Compound & Symmetry & Case & experimental value & Method & Remark & Result \\
\hline
La2Cu2O5 & Pbam & Lu substituting for La, 1 in 8 & - & DFT (PBEsol) & - & a-axis lattice constant 5.437 Å; lattice constant b 10.37 Å; c-axis length 3.824 Å; change in average atomic volume -0.571 % \\
ZnNb$_{4}$C$_{2}$P & P$\bar{6}$m2, no. 187 & - & - & r2SCAN meta-GGA & - & a-axis lattice constant 3.238 Å; c-axis length 12.44 Å \\
V$_{2}$MnBaLi$_{2}$O$_{8}$ & P$\bar{3}$, no. 147 & - & a = 5.289, c = 7.303 Å (293 K, diffraction) & HSE06 hybrid DFT & - & a-axis lattice constant 5.265 Å; c-axis length 7.297 Å \\
TiZrSe$_{3}$Te & P3m1, no. 156 & titanium-site niobium, 1 in 4 & - & r2SCAN+D3(BJ) & - & a-axis lattice constant 3.709 Å; c-axis length 12.60 Å; average distance from the dopant site to its 6 nearest neighbors 2.706 Å; change in average atomic volume -0.304 % \\
AuCr$_{2}$Se$_{4}$ & Fd$\bar{3}$m, no. 227 & selenium-site phosphorus, 6.25% P & - & DFT (PBEsol) & - & a-axis lattice constant 10.43 Å; average distance from the dopant site to its 4 nearest neighbors 2.348 Å; change in average atomic volume -1.239 % \\
TeO3 & R-3c & Ti substituting for Te, 1 in 8 & - & r2SCAN meta-GGA & - & a-axis lattice constant 4.962 Å; c-axis length 13.15 Å; average distance from the dopant site to its 6 nearest neighbors 1.930 Å; change in average atomic volume 1.722 % \\
TeSO$_{4}$ & Ima2, no. 46 & - & - & r2SCAN meta-GGA & - & a-axis lattice constant 6.573 Å; lattice constant b 12.23 Å; c-axis length 4.443 Å; ρ$_{calc}$ 4.159 g/cc; ⟨d$_{NN}$⟩ 1.660 Å; mean S–neighbor distance (3 nearest neighbors) 1.547 Å \\
IrCoSi$_{4}$ & P4/mmm, no. 123 & iridium-site gold, 1 in 4 & - & r2SCAN meta-GGA & - & a-axis lattice constant 3.824 Å; c-axis length 5.757 Å; average distance from the dopant site to its 8 nearest neighbors 2.544 Å; change in average atomic volume 1.740 % \\
Ag12Ga3Sn & P4/mmm & - & - & r2SCAN meta-GGA & doubtful: the k-mesh, or the interpolation on it, may be too coarse & a-axis lattice constant 4.111 Å; c-axis length 16.49 Å \\
In$_{7}$Au$_{2}$Ba$_{3}$ & R$\bar{3}$m, no. 166 & gold-site gallium, 16.7% Ga & - & r2SCAN meta-GGA & - & a-axis lattice constant 6.379 Å; c-axis length 29.06 Å; average distance from the dopant site to its 6 nearest neighbors 2.904 Å; change in average atomic volume 0.347 % \\
In$_{3}$CuSr & I4mm, no. 107 & - & - & r2SCAN meta-GGA & - & a-axis lattice constant 4.539 Å; c-axis length 12.05 Å; ρ$_{calc}$ 6.630 g/cc; ⟨d$_{NN}$⟩ 2.801 Å; smallest interatomic separation 2.589 Å \\
CuMgSb & P6$_{3}$mc, no. 186 & - & - & r2SCAN meta-GGA & - & a-axis lattice constant 4.338 Å; c-axis length 7.181 Å; ρ$_{calc}$ 5.947 g/cc; ⟨d$_{NN}$⟩ 2.674 Å; smallest interatomic separation 2.668 Å \\
SnZn$_{5}$La$_{2}$ & P2$_{1}$/m, no. 11 & - & - & r2SCAN meta-GGA & - & a-axis lattice constant 4.540 Å; lattice constant b 9.099 Å; c-axis length 8.663 Å \\
Al$_{3}$P$_{2}$As & Pm, no. 6 & aluminum-site gallium (site 5 of 6), 1 in 12 & - & r2SCAN meta-GGA & - & a-axis lattice constant 6.791 Å; lattice constant b 3.920 Å; c-axis length 9.595 Å; average distance from the dopant site to its 4 nearest neighbors 2.408 Å; change in average atomic volume -0.074 % \\
IrV$_{3}$Zr$_{2}$ & R$\bar{3}$m, no. 166 & vanadium-site tantalum, 1 in 12 & - & r2SCAN meta-GGA & - & a-axis lattice constant 5.206 Å; c-axis length 12.82 Å; average distance from the dopant site to its 6 nearest neighbors 2.658 Å; change in average atomic volume 1.430 % \\
GaInSb$_{2}$ & C222, no. 21 & indium-site tin (site 2 of 2), 1 in 9 & - & r2SCAN meta-GGA & - & a-axis lattice constant 3.171 Å; lattice constant b 24.09 Å; c-axis length 8.057 Å; average distance from the dopant site to its 6 nearest neighbors 3.082 Å; change in average atomic volume 0.200 % \\
Sc4Ir3Ag & R-3m & - & - & r2SCAN meta-GGA & - & a-axis lattice constant 4.596 Å; c-axis length 22.64 Å; ρ$_{calc}$ 10.39 g/cc; ⟨d$_{NN}$⟩ 2.779 Å; smallest interatomic separation 2.758 Å \\
Mo2Ir3Co3 & P-6m2 & Re substituting for Mo (site 1 of 2), 1 in 6 & - & r2SCAN meta-GGA & - & a-axis lattice constant 5.364 Å; c-axis length 4.245 Å; average distance from the dopant site to its 12 nearest neighbors 2.651 Å; change in average atomic volume -0.214 % \\
Co$_{8}$RhS$_{8}$ & I4/mmm, no. 139 & sulfur-site phosphorus (5-fold site), 1 in 16 & - & r2SCAN meta-GGA & - & a-axis lattice constant 6.940 Å; c-axis length 9.801 Å; average distance from the dopant site to its 5 nearest neighbors 2.221 Å; change in average atomic volume -0.001 % \\
CaGa4O7 & C2/c & Re substituting for Ga (site 2 of 2), 1 in 8 & - & HSE06 hybrid DFT & - & a-axis lattice constant 13.23 Å; lattice constant b 9.007 Å; c-axis length 5.741 Å; average distance from the dopant site to its 4 nearest neighbors 1.948 Å; change in average atomic volume 1.032 % \\
Al$_{7}$Ag$_{2}$Ca$_{3}$ & R$\bar{3}$m, no. 166 & - & a = 5.614, c = 26.788 Å (diffraction) & r2SCAN meta-GGA & - & a-axis lattice constant 5.606 Å; c-axis length 26.68 Å; ρ$_{calc}$ 3.600 g/cc; ⟨d$_{NN}$⟩ 2.836 Å; mean Ca–neighbor distance (16 nearest neighbors) 3.374 Å \\
Zn$_{3}$HgTe$_{4}$ & Pmm2, no. 25 & - & - & DFT (PBEsol) & - & a-axis lattice constant 4.356 Å; lattice constant b 8.727 Å; c-axis length 6.170 Å; ρ$_{calc}$ 6.423 g/cc; ⟨d$_{NN}$⟩ 2.647 Å; mean Zn–neighbor distance (4 nearest neighbors) 2.632 Å \\
Cd3ZnSn2O8 & Imm2 & Al substituting for Sn, 1 in 4 & - & r2SCAN meta-GGA & - & a-axis lattice constant 6.276 Å; lattice constant b 6.307 Å; c-axis length 9.199 Å; average distance from the dopant site to its 6 nearest neighbors 1.979 Å; change in average atomic volume -3.098 % \\
tetragonal HfSrO$_{3}$ & I4/mcm, no. 140 & strontium-site magnesium, 1 in 6 & - & r2SCAN meta-GGA & - & a-axis lattice constant 5.693 Å; c-axis length 8.258 Å; change in average atomic volume -2.153 % \\
MgCdSe2 & Cm & - & - & r2SCAN meta-GGA & - & a-axis lattice constant 15.75 Å; lattice constant b 4.282 Å; c-axis length 10.16 Å \\
Zr$_{2}$Hf$_{5}$C$_{7}$ & I4/mmm, no. 139 & carbon-site nitrogen (next to 2 Hf and 4 Zr), 14.3% N & - & r2SCAN meta-GGA & - & a-axis lattice constant 3.282 Å; c-axis length 32.57 Å; average distance from the dopant site to its 6 nearest neighbors 2.333 Å; change in average atomic volume -1.048 % \\
Zn$_{3}$Cu$_{2}$Au$_{3}$ & P$\bar{6}$2m, no. 189 & - & - & r2SCAN meta-GGA & - & a-axis lattice constant 7.009 Å; c-axis length 2.872 Å; ρ$_{calc}$ 12.42 g/cc; ⟨d$_{NN}$⟩ 2.582 Å; smallest interatomic separation 2.528 Å \\
V$_{2}$Ti$_{2}$ZrN$_{5}$ & I4/mmm, no. 139 & - & - & r2SCAN meta-GGA & - & a-axis lattice constant 3.023 Å; c-axis length 21.41 Å; ρ$_{calc}$ 6.090 g/cc; ⟨d$_{NN}$⟩ 2.056 Å; smallest interatomic separation 2.034 Å \\
chalcopyrite GaCuTe$_{2}$ & I$\bar{4}$2d, no. 122 & - & a = 6.019, c = 11.931 Å (polycrystal, 99% dense, powder XRD) & HSE06 hybrid DFT & - & a-axis lattice constant 6.063 Å; c-axis length 12.03 Å \\
Co$_{2}$RhFeN & P2/m, no. 10 & nitrogen-site phosphorus, 1 in 6 & - & r2SCAN meta-GGA & - & a-axis lattice constant 3.759 Å; lattice constant b 3.774 Å; c-axis length 3.955 Å; average distance from the dopant site to its 6 nearest neighbors 2.176 Å; change in average atomic volume 3.188 % \\
Sn$_{3}$Sr$_{2}$O$_{8}$ & C2/m, no. 12 & - & - & r2SCAN meta-GGA & - & a-axis lattice constant 11.93 Å; lattice constant b 6.432 Å; c-axis length 5.405 Å \\
Sr3BSbO3 & P63/mmc & Se substituting for Sb, 1 in 6 & - & r2SCAN meta-GGA & - & a-axis lattice constant 5.332 Å; c-axis length 13.58 Å; average distance from the dopant site to its 8 nearest neighbors 3.410 Å; change in average atomic volume -1.135 % \\